Simulation summary

| Formula | Space group | System | Theory | Remark | Volume [Å³/atom] | expt. |
|---|---|---|---|---|---|---|
| Be3 Hg2 S6 Zn1 | #156 | - | HSE06 | - | 18.7 | - |
| Ga1 N2 Sc1 | #156 | -4.5% uniaxial strain along [1-100] | PET-MAD-S 1.6 (machine-learned potential) | - | 12.7 | - |
| Al1 In1 S2 | #15 | - | HSE06 | - | 25.7 | - |
| fluorite-type CoSi2 | #225 | -2% uniaxial strain along [111] | GFN1-xTB (tight binding) | - | 13.6 | unstrained CoSi2 (Fm-3m): volume = 12.87 Å³/atom (diffraction) |
| Se3 Te1 W2 | #156 | +1.5% biaxial strain in the (0001) plane | rVV10 | - | 23.1 | - |
| NaInSeTe | R3m | - | SCAN0 | - | 34.1 | - |
| As1 Cl1 Sr2 | #166 | +2% biaxial strain in the (0001) plane | vdW-DF2 | - | 33.7 | - |
| PtRu3 | Pm-3m | - | PET-OMAD-S (machine-learned potential) | - | 13.7 | - |
| Cr2 Mn1 Se4 | #2 | -3% biaxial strain in the (001) plane | PBEsol | - | 17.8 | - |
| F1 K2 O3 Sb1 | #107 | - | AM05 | - | 15.3 | - |
| Cd1 Cu2 Sn1 Te4 | #121 | - | r2SCAN+D3(BJ) | - | 29.7 | - |
| Se4 Sn2 Ta1 Te2 | #12 | - | HISS | - | 29.5 | - |
| Ga2 Mg1 Sr1 Zn1 | #119 | at 2 GPa | r2SCAN | - | 21.1 | - |
| Al5 As1 N2 Sb2 | #160 | - | r2SCAN | doubtful: it relaxed to a cell whose proportions differ from the given one's by over 8% | 19.5 | - |
| Li1 P1 Sr1 | #187 | - | PBEsol | - | 21.8 | - |
| Cs2 Lu1 S4 Y1 | #164 | - | r2SCAN+D3(BJ)-ATM | - | 28.0 | - |
| Hg2 Mg1 Se1 Te3 Zn1 | #25 | - | MACE-MPA-0 (machine-learned potential) | - | 32.9 | - |
| Be1 Hg3 Se1 Te3 | #160 | - | PBEsol | - | 29.9 | - |
| monoclinic Cu2GeS3 | - | +0.75% biaxial strain in the (001) plane | PET-OMat-S (machine-learned potential) | - | 19.0 | - |
| SrFeIrSe6 | P312 | - | PBEsol | - | 22.3 | - |
| Rh2 Sn2 Sr1 | #69 | - | r2SCAN+rVV10 | - | 22.4 | - |
| Al2 As2 Ga1 Sb1 | #44 | +3.6% biaxial strain in the (010) plane | r2SCAN+D4 | - | 25.9 | - |
| LuSbTe | I4/mmm | - | PBEsol | - | 26.2 | - |
| Ga4AlN4As | R3m | - | PET-OMAD-S (machine-learned potential) | - | 13.0 | - |
| Cd1 Se2 Zn1 | #115 | -1% biaxial strain in the (001) plane | Stillinger-Weber (force field) | - | 24.8 | - |
| MgSe | R3m | +1% uniaxial strain along [1-100] | PBEsol+D3(BJ) | - | 26.1 | - |
| Ge2 Pt2 S1 Te1 | #4 | at 20 GPa | LDA | - | 16.6 | - |
| Ag1 Hg2 Te4 Tl1 | #121 | - | MS0 | - | 34.2 | - |
| Mg2ZnN2 | I4/mmm | -1.2% biaxial strain in the (100) plane | r2SCAN | - | 11.6 | - |
| Al2 Ni1 Rh1 | #65 | - | optPBE-vdW | - | 13.0 | - |
| As1 Ba1 Mn2 N1 | #107 | - | SevenNet-0 (machine-learned potential) | - | 17.1 | - |
| C1 Si3 | #63 | - | PBEsol | - | 14.6 | - |